{"compound": "MgCd3S2TeSe", "space_group": "Pm", "method": "hybrid DFT (HSE06)", "calculated energy band gap [eV]": 1.55}
{"compound": "Ni4AgSe8", "space_group": "F-43m", "system": "+1.6% uniaxial strain along [111]", "method": "PBEsol+DMFT", "calculated energy band gap [eV]": 0.00}
{"compound": "Ag3Pd2Sn", "space_group": "C2", "system": "at 5 GPa", "method": "hybrid DFT (HSE06)", "calculated energy band gap [eV]": 0.00}
{"compound": "Co2Ag2Ru", "space_group": "I4mm", "method": "AM05", "calculated energy band gap [eV]": 0.00}
{"compound": "C13H17I2N5O2Pt", "space_group": "P-1", "method": "rVV10", "calculated energy band gap [eV]": 1.80}
{"compound": "C14H8ClNO2", "space_group": "P212121", "system": "at 4.5 GPa", "method": "DSH", "calculated energy band gap [eV]": 3.44}
{"compound": "MnFe2Co4Pt2", "space_group": "P3m1", "system": "-2% biaxial strain in the (0001) plane", "method": "hybrid DFT (HSE06)", "calculated energy band gap [eV]": 0.00}
{"compound": "Zn6S5Te", "space_group": "C2", "method": "DFT (r2SCAN)", "calculated energy band gap [eV]": 2.18}
{"compound": "GeSi3C3Sn", "space_group": "P3m1", "system": "-2% uniaxial strain along [0001]", "method": "DFT (r2SCAN)", "calculated energy band gap [eV]": 0.00}
{"compound": "La4ZnPdN4", "space_group": "Cmmm", "method": "HSE03", "calculated energy band gap [eV]": 0.00}
{"compound": "C2N2S", "space_group": "Cmce", "system": "constrained to the C2N2Se lattice", "method": "HSE06+D3", "calculated energy band gap [eV]": 5.28}
{"compound": "Cr2OSBr2", "space_group": "Pmmn", "system": "at 1 GPa", "method": "GW (G0W0 from r2SCAN)", "calculated energy band gap [eV]": 2.18}
{"compound": "VNi2Zn3", "space_group": "P4/mmm", "system": "constrained to the NbNi2Zn3 lattice", "method": "HISS", "calculated energy band gap [eV]": 0.00}
{"compound": "TlFeCl6", "space_group": "R-3", "system": "parallel spins", "method": "GAM", "calculated energy band gap [eV]": 0.70}
{"compound": "CaAu4In2", "space_group": "I4/mmm", "system": "(100) in-plane biaxial strain of -3%", "method": "TASK", "calculated energy band gap [eV]": 0.00}
{"compound": "In2Al3N4Sb", "space_group": "Imm2", "method": "hybrid DFT (HSE06)", "calculated energy band gap [eV]": 0.00}
{"compound": "triclinic silver dimolybdate", "system": "(100) in-plane biaxial strain of -1%", "experiment": "unstrained Ag2Mo2O7 (P-1): band gap 2.63 eV (diffuse reflectance)", "method": "r2SCANh", "calculated energy band gap [eV]": 3.10}
{"compound": "GaAlAsSb", "space_group": "P3m1", "method": "HSE03", "calculated energy band gap [eV]": 0.00}
{"compound": "Sn2MnSe3S3", "space_group": "Cm", "method": "hybrid DFT (HSE06)", "calculated energy band gap [eV]": 0.00}
{"compound": "TmMg3", "space_group": "Pm-3m", "system": "on the lattice of TmIn3", "method": "HISS", "calculated energy band gap [eV]": 0.00}
{"compound": "C16H10HgN4S4", "space_group": "C2", "system": "at 3 GPa", "method": "r2SCAN+D3(BJ)", "calculated energy band gap [eV]": 2.44}
{"compound": "NpSi", "space_group": "P21/m", "system": "+4.5% biaxial strain in the (100) plane, other dimensions held", "method": "MS-B86bl", "calculated energy band gap [eV]": 0.00}
{"compound": "SnZnSe2", "space_group": "I-42d", "method": "hybrid DFT (HSE06)", "calculated energy band gap [eV]": 1.10}
{"compound": "SrPb2Te3", "space_group": "Immm", "system": "constrained to the SrSn2Te3 lattice", "method": "GW (G0W0 from HSE06)", "calculated energy band gap [eV]": 1.60}
{"compound": "Rb2NaFeBr6", "space_group": "Fm-3m", "system": "on the lattice of Cs2NaFeBr6", "method": "hybrid DFT (HSE06)", "calculated energy band gap [eV]": 2.18}
{"compound": "ScHfAs", "space_group": "P4/nmm", "method": "HSEsol", "calculated energy band gap [eV]": 0.00}
{"compound": "Sc2In2C", "space_group": "R-3m", "method": "hybrid DFT (HSE06)", "calculated energy band gap [eV]": 0.00}
{"compound": "wolframite-type gallium tantalate", "experiment": "band gap 4.61 eV (powder, diffuse reflectance)", "method": "DD-RSH-CAM", "calculated energy band gap [eV]": 6.45}
{"compound": "Sn4Si7C", "space_group": "P3m1", "method": "hybrid DFT (HSE06)", "calculated energy band gap [eV]": 0.00}
{"compound": "Al5P4Sb", "space_group": "R3m", "method": "MN12-SX", "calculated energy band gap [eV]": 0.58}
{"compound": "Ca2Pt2Li", "space_group": "Immm", "method": "DFT (r2SCAN)", "calculated energy band gap [eV]": 0.00}
{"compound": "lanthanum ferrite (LaFeO3)", "space_group": "P4mm", "method": "hybrid DFT (HSE06)", "calculated energy band gap [eV]": 3.63}